Calculated properties

## Mo3CB2 [Amm2]
r²SCAN results
volume per atom: 11.0 Å³ per atom

## Cu2InGaO4 [P-3m1]
PBE results
bulk modulus: 130 GPa

## tetragonal CsO2 [I4/mmm], -3.6% biaxial strain in the (001) plane
rVV10 results
electronic DOS in a window of about ±0.2 eV centered on the Fermi energy: 2.103 states/eV per atom
average band velocity magnitude at E_F: 1.022 10⁵ m/s
E(ε) − E(0): 15.16 meV/atom
average in-plane normal stress (+ tensile, − compressive): -3.172 GPa

## rhombohedral Al4C3, -1.5% biaxial strain in the (0001) plane
PBEsol results
softest optical mode frequency at q = 0 (negative if unstable): 165.6 cm-1
average ε_∞: 8.002
static refractive index n(0) averaged over directions: 2.829
measured: unstrained Al4C3 (R-3m): refractive index 2.7 (at 589 nm, single value)

## BaSrZr2O6 [Amm2]
RPBE results
remark: doubtful: it includes the strain energy of another functional's geometry
formation energy per atom: -3.09 eV atom⁻¹

## Ge2Si [C2/m]
GFN1-xTB (tight binding) results
softest optical mode frequency at q = 0 (negative if unstable): 70.81 cm-1

## PdSn [Pm-3m]
TPSS results
volume per atom: 18.5 Å³ per atom
measured: PdSn (Pnma): volume 18.74 Å³/atom (diffraction)

## CoNiSe2 [P-3m1], -1% biaxial strain in the (0001) plane
r²SCAN results
electronic DOS in a window of about ±0.2 eV centered on the Fermi energy: 0.760 states/eV per atom
average band velocity magnitude at E_F: 3.437 10⁵ m/s

## FeSi [P213], on the lattice of RuSi
PBE results
theoretical band gap E_g: 0.00 eV
measured: unstrained FeSi (B20, P213): band gap 0.05 eV (at low temperature, approximate)

## ordered Ge0.5Si0.5O2 [P321]
PBEsol results
unit-cell edge length a: 5.104 Å
volumetric mass density: 2.701 g/cm3
shortest Si–X distance (X in the first shell): 1.619 Å
longest Si–X distance (X = first-shell neighbor): 1.630 Å

## YLaAl2O6 [P-3m1]
r²SCAN results
harmonic mean of the directional hole effective masses: 1.770 m_e

## Mg3Ti2O7 [Cmc2_1]
rigid-ion Morse (force field) results
volume per atom: 10.3 Å³ per atom

## PbSnP2 [R3m]
PET-OMAD-S+D3(BJ) (machine-learned potential) results
softest optical mode frequency at q = 0 (negative if unstable): 31.26 cm-1

## Ru2Ir5Co5 [P3m1]
PBEsol results
unit-cell edge length a: 2.657 Å
c-axis length: 24.72 Å
volumetric mass density: 16.02 g/cm3
mean nearest-neighbour (NN) spacing: 2.526 Å
shortest Co–X distance (X in the first shell): 2.427 Å
longest Co–X distance (X = first-shell neighbor): 2.657 Å

## ordered Na0.25Rb0.75H [Pmmm]
PBE results
softest optical mode frequency at q = 0 (negative if unstable): -249.6 cm-1

## ordered W0.5Mo0.5O3 [Amm2], +2% biaxial strain in the (001) plane
GW (G0W0@PBE) results
theoretical minimum direct band gap: 2.340 eV

## tetragonal perovskite PbTiO3, +1.5% biaxial strain in the (001) plane
PBEsol results
remark: doubtful: the result may have an error that comes from the set-up or the analysis
electron effective mass: 0.78 m_e

## BiSbS3, atomically thin sheet
HSE06 results
EA: 5.01 eV

## CsCoNb2O7 [Pmc2_1]
PBE+U results
formation energy per atom: -2.45 eV atom⁻¹

## SiO2 [P6222], +2.4% biaxial strain in the (10-10) plane
Tersoff (force field) results
volume per atom: 14.5 Å³ per atom
measured: unstrained SiO2 (P6222): volume 13.23 Å³/atom (diffraction)

## B5N2As3 [Imm2], at 12 GPa
PBE results
volume per atom: 9.8 Å³ per atom

## Hg2PF [R3m], at 4.5 GPa
PBEsol results
volumetric mass density: 10.58 g/cm3
mean nearest-neighbour (NN) spacing: 2.472 Å
shortest P–X distance (X in the first shell): 2.448 Å
longest P–X distance (X = first-shell neighbor): 2.509 Å
dilatation ΔV/V: -23.40 %

## CaV2GeO6 [Cc]
PBE+U results
volume per atom: 12.6 Å³ per atom

## WMo2GeSi5 [Cm], -2.4% uniaxial strain along [010]
PBEsol results
volume per atom: 13.4 Å³ per atom

## AlN [P-6m2]
HSE06 results
theoretical band gap E_g: 2.87 eV
measured: AlN (hexagonal): band gap 6.2 eV (300 K, direct)

## MoSSe [P6_3mc]
WC results
theoretical band gap E_g: 0.63 eV
measured: MoSSe (P3m1): optical gap 1.78 eV (film, 1 layer, 0 K, photoluminescence of the neutral exciton)

## Ga6P3As2Sb [Cm], +2% biaxial strain in the (010) plane, other dimensions held
PBE results
remark: doubtful: the gap is so narrow that the bands may be crossed or inverted
theoretical minimum direct band gap: 0.052 eV

## SnGe2Si3N8 [C2/m], +3.6% uniaxial strain along [100]
PET-OMat-S (machine-learned potential) results
E(ε) − E(0): 16.59 meV/atom
stress along the uniaxial loading direction (positive for tension): 14.29 GPa

## BiVAs2Br2 [Pmm2]
LDA results
volume per atom: 25.4 Å³ per atom

## rock salt ZnTe [Fm-3m]
PBE results
volumetric mass density: 6.670 g/cm3
mean nearest-neighbour (NN) spacing: 2.885 Å
unit-cell edge length a: 5.771 Å
minimum pair distance r_min around Zn sites: 2.885 Å
measured: ZnTe (zincblende, F-43m): density 5.64 g/cm³

## 4H-ZnS [P6_3mc], started as P63mc
PBE results
remark: without LO-TO splitting
maximum zone-center phonon frequency (no LO-TO splitting): 325 cm-1
measured: ZnS (F-43m): highest zone-centre phonon 277.5 cm⁻¹ (16 K, Raman scattering)

## Pt2Ni2SiGe3 [Pm]
PBEsol results
shortest Pt–X distance (X in the first shell): 2.409 Å
longest Pt–X distance (X = first-shell neighbor): 2.907 Å